Computed values

[PBEsol] ZrSc3Mo6Cr2 in R3m, rhombohedral: cell volume per atom = 16.9 Å³ per atom
[LDA] B2 PdCu in Pm-3m, at 12 GPa: cell volume per atom = 12.0 Å³ per atom [expt.: PdCu (Pm-3m) at ambient pressure: volume = 13.34 Å³/atom (diffraction)]
[r2SCAN] ZnSnS3 in R-3: theoretical smallest direct gap = 1.780 eV
[DSH+SOC] NaAg4Br5 in I4/mmm: theoretical band gap Eg = 3.27 eV